First-principles data

According to DFT-PBEsol, the Ga-Cu-In compound Ga2CuIn [P4/mmm, No. 123] has a wavenumber of the lowest-lying optical phonon at the Brillouin zone centre (negative if imaginary) of -64.92 1/cm. At the PET-MAD-S 1.6 (machine-learned potential) level, the tin silicide SnSi5 [P3m1, No. 156] shows a wavenumber of the lowest-lying optical phonon at the Brillouin zone centre (negative if imaginary) of 68.52 1/cm. According to GW (G0W0@PBE), MgBe2N2 [P-3m1] has a computed Eg of 5.66 eV. At the optB88-vdW level, the Fe-Ir-Ni compound Fe2IrNi5 [I4/mmm, No. 139] (at 8 GPa) shows a magnetization M of 1.15 μB per atom. At the PET-OMAD-S (machine-learned potential) level, CoPdPt2Ge2Si2 [I4mm, No. 107] (+0.5% biaxial strain in the (001) plane) shows a mean atomic volume of 14.3 Å3/atom. At the DFT-PBEsol level, HgPbO3 [R32] (-1% biaxial strain in the (0001) plane) (remark: doubtful) shows an electronic density of states near the Fermi level (within about 0.2 eV) of 0.170 states/eV per atom. At the r2SCAN+D3(BJ)-ATM level, ScGaGeSiO7 [P1, No. 1] (-1% biaxial strain in the (001) plane) (remark: doubtful) shows a hole effective mass (harmonic mean over directions) of 2.104 m_e. At the revTPSS level, the copper cobalt nitride Cu3CoN [R3m, No. 160] (remark: doubtful: it includes the strain energy of another functional's geometry) shows a formation enthalpy of 0.57 eV atom⁻¹. According to HSE06@PBE, Rb4Si2GeCS2 [Cm, No. 8] (+0.8% uniaxial strain along [100]) has a computed direct band gap of 1.691 eV. According to DFT-PBEsol, Ni8CO [P4/mmm, No. 123] (+2% uniaxial strain along [001]) has a unit cell dimension a of 3.682 Å, a unit cell dimension c of 7.530 Å, a mass density of 8.095 g/cm³, an average distance from each atom to its closest neighbor of 1.984 Å, a distance from carbon to the closest atom in its first coordination shell of 1.809 Å and a longest C bond length in the first coordination shell of 1.841 Å. According to DFT-PBEsol, Al2PAs [R3m] (+4.5% biaxial strain in the (0001) plane) (remark: doubtful) has a total (electronic + ionic) dielectric constant of 11.9. When Ta2N (P63/mmc) is measured, the density is 15.6 g/cm³ (300 K, bulk material). At the DFT-PBEsol level, Ta2N [I41/amd] shows a mass density of 16.06 g/cm³, an average distance from each atom to its closest neighbor of 2.142 Å, a unit cell dimension a of 4.374 Å, a unit cell dimension c of 8.125 Å and a mean bond length between the Ta site and its 3 nearest neighbours of 2.174 Å. According to HSE06@PBE, Li2AgSb [Cmcm] (+0.8% biaxial strain in the (001) plane) has a computed Eg of 0.62 eV. At the DFT-PBEsol level, Hf2GeSiO8 [I-4m2, No. 119] (+3% shear strain between [110] and [001]) shows an effective mass of electrons of 0.55 m_e. According to PBE+D3(BJ), the copper selenide CuSe [Cmcm, No. 63] (+2.25% uniaxial strain along [001], other dimensions held) has an electronic density of states near the Fermi level (within about 0.4 eV) of 0.346 states/eV per atom. In the lab, unstrained PbF2 (CaF2 type, Fm-3m) shows a refractive index of 1.767 (at 589 nm). In the lab, unstrained PbF2 (fluorite, Fm-3m) shows an electronic permittivity of 2.9 (approximate value). At the DFT-PBEsol level, PbF2 [Fm-3m] (-3% biaxial strain in the (111) plane) shows a wavenumber of the lowest-lying optical phonon at the Brillouin zone centre (negative if imaginary) of 109.5 1/cm, an orientationally averaged electronic relative permittivity εr,∞ of 3.433, a polarization-averaged long-wavelength refractive index of 1.853 and a linear birefringence (e-ray index minus o-ray index) of -0.011. According to DFT-PBEsol, double perovskite Cs2AgInF6 (remark: without LO-TO splitting) has a highest phonon wavenumber at q = 0 (without LO–TO splitting) of 472 1/cm. According to PET-OMat-S (machine-learned potential), the calcium zirconium iridium silicide CaZrIr6Si4 [P6/mmm, No. 191] has a formation enthalpy of -0.73 eV atom⁻¹. According to DFT-PBEsol, Nb3Si4As2 [C222, No. 21] has a formation enthalpy of -0.55 eV atom⁻¹. At the DFT-r2SCAN level, the Ni-Cu-Al compound Ni3Cu3Al2 [Pmm2, No. 25] shows a mass density of 7.613 g/cm³, an average distance from each atom to its closest neighbor of 2.509 Å, a unit cell dimension a of 4.105 Å, a lattice parameter b of 5.090 Å, a unit cell dimension c of 4.392 Å and a mean bond length between the Al site and its 12 nearest neighbours of 2.534 Å. According to SevenNet-0 (machine-learned potential), maslovite (PtBiTe) (+0.5% biaxial strain in the (001) plane) has an energy relative to the unstrained structure of 0.339 meV atom⁻¹ and a mean biaxial stress (tension positive) of 0.420 GPa. According to MACE-MPA-0 (machine-learned potential), the strontium tin selenide SrSnSe3 [Pnma, No. 62] has a mean atomic volume of 28.0 Å3/atom. At the DFT-HSE06 level, the cesium thallium bismuth bromide Cs2TlBiBr6 [Fm-3m, No. 225] shows a computed direct band gap of 2.326 eV. At the SCAN level, GeSi5N8 [I-4, No. 82] shows a computed Eg of 4.17 eV. At the DFT-r2SCAN level, VSi3C4 [P3m1] (on the lattice of NbSi3C4) shows a magnetization M of 0.12 μB per atom. At the DFT-r2SCAN level, HfZrTi2NbN5 [Imm2, No. 44] (+1% uniaxial strain along [010]) shows a unit cell dimension a of 3.115 Å, a lattice parameter b of 4.466 Å, a unit cell dimension c of 15.56 Å, a mass density of 8.108 g/cm³, an average distance from each atom to its closest neighbor of 2.177 Å and a distance from hafnium to the closest atom in its first coordination shell of 2.169 Å. As measured, CdCr2S4 (normal cubic spinel, Fd-3m) has an ordered moment of 3 μB (single crystal, for Cr, 2 K, SQUID magnetometry). According to PBEsol+U, spinel CdCr2S4 [Fd-3m] (spins ferromagnetic) has a largest local magnetic moment (spin contribution) of 3.081 Bohr magnetons. According to DFT-PBE, the scandium yttrium aluminum nitride Sc3YAl2N6 [Cm, No. 8] (remark: doubtful: it includes the strain energy of another functional's geometry) has a formation enthalpy of -1.51 eV atom⁻¹. According to MACE-MPA-0 (machine-learned potential), TaSiC2 [P3m1] (+4.5% biaxial strain in the (0001) plane) has an energy relative to the unstrained structure of 26.97 meV atom⁻¹ and a mean biaxial stress (tension positive) of 7.073 GPa. Measurements on Ge3N4 (phase not stated) find a formation enthalpy of -68.2 kJ/mol, or -0.101 eV/atom (298 K). According to DFT-PBEsol, phenacite-type Ge3N4 (remark: doubtful) has a formation enthalpy of -0.16 eV atom⁻¹. According to DFT-PBEsol, the cobalt bismuth oxide CoBi2O6 [P42/mnm, No. 136] (on the lattice of CoSb2O6) has an electronic density of states near the Fermi level (within about 0.4 eV) of 0.339 states/eV per atom. At the LDA (VWN) level, the Ag-Cu-Au-Sn compound AgCuAuSn [F-43m, No. 216] (remark: doubtful) shows an electronic density of states near the Fermi level (within about 0.2 eV) of 0.228 states/eV per atom.